Calculated properties

We ran DFT-PBEsol on hexagonal Mo$_{2}$NbN$_{3}$ in P$\bar{6}$, No. 174 (-1.5% uniaxial strain along [0001]) and found that its V/N is 10.8 Å3/atom.

When rhombohedral ordered AlP$_{0.875}$As$_{0.125}$ in R3m, No. 160 is calculated with DFT-PBE, the V/N is 21.2 Å3/atom.

When monoclinic W$_{3}$ZrSi$_{5}$ in Cm, No. 8 is calculated with DFT-PBEsol, the V/N is 14.8 Å3/atom.

We ran PET-MAD-S 1.6+D3(BJ) (machine-learned potential) on orthorhombic Sb$_{2}$SSeI$_{2}$ in Pmn2$_{1}$, No. 31 (-1% biaxial strain in the (001) plane) and found that its V/N is 30.7 Å3/atom.

When monoclinic NiAu in C2/m, No. 12 (-2% biaxial strain in the (100) plane) is calculated with DFT-PBEsol, the V/N is 13.4 Å3/atom.

When ScYAl4N6 in Cm is calculated with PET-OMat-S (machine-learned potential), the V/N is 12.2 Å3/atom.

When monoclinic Ag$_{3}$Cu$_{3}$Sn$_{2}$ in Pm, No. 6 (+1.5% uniaxial strain along [010]) is calculated with DFT (LDA), the V/N is 15.6 Å3/atom.

When cubic MnCoAgSn in F$\bar{4}$3m, No. 216 (+0.8% uniaxial strain along [111]) is calculated with DFT (LDA), the V/N is 14.5 Å3/atom.

We ran DFT-r2SCAN on tetragonal PbSnSTe in P4/mmm, No. 123 (at 1 GPa) and found that its V/N is 29.6 Å3/atom.

We ran PET-OMat-S (machine-learned potential) on monoclinic Cd$_{7}$SSe$_{3}$Te$_{3}$ in Cm, No. 8 and found that its V/N is 25.8 Å3/atom.

We ran DFT-PBE on rhombohedral ordered ScTa$_{0.5}$Nb$_{0.5}$Se$_{3}$ in R3, No. 146 and found that its V/N is 22.6 Å3/atom.

We ran DFT-r2SCAN on monoclinic ordered Sn$_{0.5}$Si$_{1.5}$GeC in Pm, No. 6 (at 15 GPa) and found that its V/N is 14.0 Å3/atom.

When cubic In$_{2}$O in Pn$\bar{3}$m, No. 224 is calculated with MACE-MPA-0 (machine-learned potential), the V/N is 22.2 Å3/atom.

When rhombohedral ordered GaTe$_{0.25}$Se$_{0.5}$S$_{0.25}$ in R3m, No. 160 (-0.75% uniaxial strain along [11-20]) is calculated with PBE+D3(BJ), the V/N is 24.8 Å3/atom.

When PtCu4Al2 in R3m (+1.6% uniaxial strain along [0001]) is calculated with DFT-PBE, the V/N is 13.7 Å3/atom.

We ran rev-vdW-DF2 on monoclinic ordered W$_{0.5}$Mo$_{0.5}$Te$_{2}$ in C2/m, No. 12 (-0.8% uniaxial strain along [001]) and found that its V/N is 25.3 Å3/atom.

When trigonal CdB$_{2}$I$_{8}$ in P$\bar{3}$m1, No. 164 is calculated with SevenNet-l3i5+D3(BJ) (machine-learned potential) (remark: doubtful: it relaxed to a cell whose proportions differ from the given one's by over 8%), the V/N is 39.0 Å3/atom.

When In3Al in P4/mmm is calculated with DFT-PBE, the V/N is 24.9 Å3/atom.

We ran DFT-r2SCAN on cubic PbHfS$_{3}$ in Pm$\bar{3}$m, No. 221 and found that its V/N is 24.1 Å3/atom. Experimentally, PbHfS3 (Pnma) has a volume of 23.40 Å³/atom (diffraction).

We ran PET-OMat-S (machine-learned potential) on NaLiFe2F6 in Amm2 (+2% uniaxial strain along [001]) (remark: doubtful: it relaxed to a cell whose proportions differ from the given one's by over 8%) and found that its V/N is 11.9 Å3/atom.

When Cs$_{2}$SnI$_{6}$ double perovskite is calculated with DFT (LDA), the V/N is 39.9 Å3/atom. In experiments on Cs2SnI6 (Fm-3m), the volume is 43.67 Å³/atom (293 K, diffraction).

When tetragonal ordered SnS$_{0.2}$Te$_{0.8}$ in I4/mmm, No. 139 is calculated with DFT-PBE, the V/N is 31.4 Å3/atom.

When trigonal SnO$_{2}$ in P3$_{2}$21, No. 154 is calculated with DFT-PBEsol, the V/N is 16.4 Å3/atom. Experimentally, SnO2 (P42/mnm) has a volume of 11.97 Å³/atom (diffraction).

We ran PBE+U on monoclinic Li$_{2}$FeF$_{5}$ in C2/c, No. 15 and found that its V/N is 11.0 Å3/atom.

When monoclinic AuInI$_{4}$ in C2/m, No. 12 (at 3 GPa) is calculated with BLYP+D3, the V/N is 34.0 Å3/atom.

We ran BLYP on L12 AgAu$_{3}$ in Pm$\bar{3}$m, No. 221 and found that its V/N is 19.7 Å3/atom.

When orthorhombic NaLiCrO$_{4}$ in Cmcm, No. 63 is calculated with PET-OMat-S (machine-learned potential), the V/N is 13.0 Å3/atom.

When orthorhombic MoWO$_{5}$ in Amm2, No. 38 is calculated with DFT-PBEsol, the V/N is 13.0 Å3/atom.

When tetragonal HfZr$_{2}$NbO$_{8}$ in I$\bar{4}$, No. 82 is calculated with MACE-MPA-0 (machine-learned potential), the V/N is 11.5 Å3/atom.

When cubic Hf$_{4}$CN$_{3}$ in Pm$\bar{3}$m, No. 221 is calculated with SevenNet-l3i5 (machine-learned potential), the V/N is 11.9 Å3/atom.

When cubic WTe$_{2}$ in Pa$\bar{3}$, No. 205 is calculated with AM05, the V/N is 23.9 Å3/atom.

When HfSi3O8 in P3m1 is calculated with DFT-PBEsol, the V/N is 19.8 Å3/atom.